Task: estimate the HSE03 result for GeTe (germanium(II) telluride) [P6₃mc, #186].
Answer: calculated Eg (direct) 1.524 eV

Task: estimate the DFT-LDA result for trigonal elemental selenium (ε_[112̄0] = -1.5%, uniaxial).
Answer: calculated Eg (direct) 0.354 eV
Experiment gives unstrained Se (P3221) a smallest direct gap of 1.95 eV (at an unstated temperature).

Task: estimate the HSE06@PBE result for SiO₂ (silicon(IV) oxide) [Fd3̄m, #227].
Answer: calculated Eg (direct) 7.183 eV
In the lab, SiO2 (P42/mnm) shows an optical gap of 8.75 eV (single crystal, 290 K, optical absorption threshold).

Q: What does GGA-PBE give for a 2D sheet of Sb₂Se₃ (diantimony triselenide) (in the unit cell of Sb₂S₃)?
A: The calculated Eg (direct) is 1.050 eV.

Q: What does HSE give for a 2D sheet of WMoTe₄ (under an in-plane biaxial strain of -1.6%)?
A: The calculated Eg (direct) is 1.663 eV.

Q: What does GW (G0W0@PBE) give for cubic boron nitride?
A: The calculated Eg (direct) is 11.06 eV.
In experiments on BN (hexagonal (layered), P63/mmc), the smallest direct gap is 6.42 eV (film, 300 K, photocurrent excitation spectroscopy).

Q: What does GGA-PBEsol give for Ba₃ZrTi₂O₉ [P4mm, #99] (15 GPa)?
A: The calculated Eg (direct) is 2.029 eV.

Q: What does HSE06@PBE give for Ba₂HfO₄ [I4/mmm, #139] (under uniaxial strain of -3% in the [001] direction, other dimensions fixed)?
A: The calculated Eg (direct) is 5.278 eV.

Q: What does HSE06@PBE give for In2AlN3 [P3m1]?
A: The calculated Eg (direct) is 1.316 eV.

Task: estimate the GGA-PBEsol result for GeSi₅ [I4̄m2, #119] (-1% biaxial strain parallel to (110)).
Answer: calculated Eg (direct) 0.377 eV

Q: What does HSE06@PBE give for Ge₃SiO₈ [P2/m, #10]?
A: The calculated Eg (direct) is 4.243 eV.

Q: What does HSE06@PBE give for GeSi4C5 [P3m1] (on the lattice of SnSi4C5)?
A: The calculated Eg (direct) is 3.880 eV.

Task: estimate the r2SCAN+D4 result for H₂CdO₂ [P3m1, #156].
Answer: calculated Eg (direct) 2.385 eV

Task: estimate the HSE06@PBE result for GeSi₅N₈ [I4̄, #82] (+3% biaxial strain parallel to (110), zero out-of-plane strain).
Answer: calculated Eg (direct) 4.473 eV

Task: estimate the GGA-PBEsol result for Ca₂ZrTiO₆ [P4/mmm, #123].
Answer: calculated Eg (direct) 1.897 eV

Task: estimate the PBE0@PBE result for Cs₄PtPdF₁₂ [R3̄m, #166].
Answer: calculated Eg (direct) 4.564 eV

Task: estimate the HSE06@PBE result for MoSeTe [Pm, #6] (+1.6% biaxial strain parallel to (001)).
Answer: calculated Eg (direct) 1.231 eV

Task: estimate the PBE0@PBE result for wurtzite zinc monosulfide [P6₃mc, #186].
Answer: calculated Eg (direct) 4.212 eV
Measurements on it find a band gap of 3.87 eV.

Task: estimate the optB88-vdW result for SrSnBr4 [P4/nmm] (at 4 GPa).
Answer: calculated Eg (direct) 2.293 eV

Task: estimate the DFT-LDA result for AlBN₂ [Amm2, #38] (3 GPa).
Answer: calculated Eg (direct) 3.259 eV

Q: What does GGA-PBEsol give for A-type yttrium sesquioxide [P3̄m1, #164]?
A: The calculated Eg (direct) is 4.533 eV.
Experimentally, Y2O3 (Ia-3) has a band gap of 5.6 eV (approximate value).

Task: estimate the optB88-vdW result for HfSiC₂ [P6₃mc, #186] (+0.8% biaxial strain parallel to (0001)).
Answer: calculated Eg (direct) 1.265 eV

Q: What does rev-vdW-DF2 give for GaN (gallium mononitride) [P6₃/mmc, #194]?
A: The calculated Eg (direct) is 1.650 eV.
Experimentally, GaN (hexagonal, P63mc) has a band gap of 3.5 eV (0 K).

Task: estimate the HSEsol result for InSc₂N₃ [P3̄m1, #164].
Answer: calculated Eg (direct) 3.313 eV